compound  space group  functional  formation energy [eV per atom]  observed
LaYScAlO6  P42/n  r2SCAN  -3.69  -
B2Mo2Ta3  Cmmm  r2SCAN  -0.57  -
WC-type vanadium nitride  P-6m2  r2SCAN  -1.35  VN (fcc, Fm-3m): formation enthalpy -217.1 kJ/mol, or -1.125 eV/atom
O6SiZn3  C2221  r2SCAN  -1.75  -
AlCo4Fe5  P4/mmm  r2SCAN  -0.24  -
Cd3S2Te  Fdd2  r²SCAN+rVV10  -0.67  -
BeHoPt  Pnma  r2SCAN  -0.95  -
Al5HfNi3Ta3  Cm  PBEsol  -0.48  -
Bi2Na2O12Ti3Zr  P4  r2SCAN  -2.65  -
Ta3AlC2  P63/mmc  r2SCAN  -0.65  -
PY3  P63/mmc  PBEsol  -0.75  -
Ba2CuO3  Immm  r²SCAN+U  -2.25  -
alpha-quartz germanium dioxide  P3121  r2SCAN  -1.76  formation enthalpy -550 kJ/mol (298 K, thermochemical tables)
ScTi3V4Mo4B8C4  Cmmm  r2SCAN  -0.76  -
Fe3Mn2Si  P4/nmm  r2SCAN  -0.15  -
CdFSbSr  P4/nmm  r²SCAN+rVV10  -1.99  -
MgO4V3  P-4m2  r2SCAN  -2.39  -
CoSi3Ta8  P4/nnc  r2SCAN  -0.53  -
Li4O5Te  I4/m  r2SCAN  -1.90  -
rhombohedral perovskite CuLaO3  -  r²SCAN+U  -2.27  -
Hf3MgN  Pm-3m  r2SCAN  -0.70  -
AuInTi6  Pm-3  r2SCAN  -0.28  -
B8C4ScTi3V4W4  Pmm2  r2SCAN  -0.74  -
C9Cs  P6/mmm  r2SCAN  -0.05  -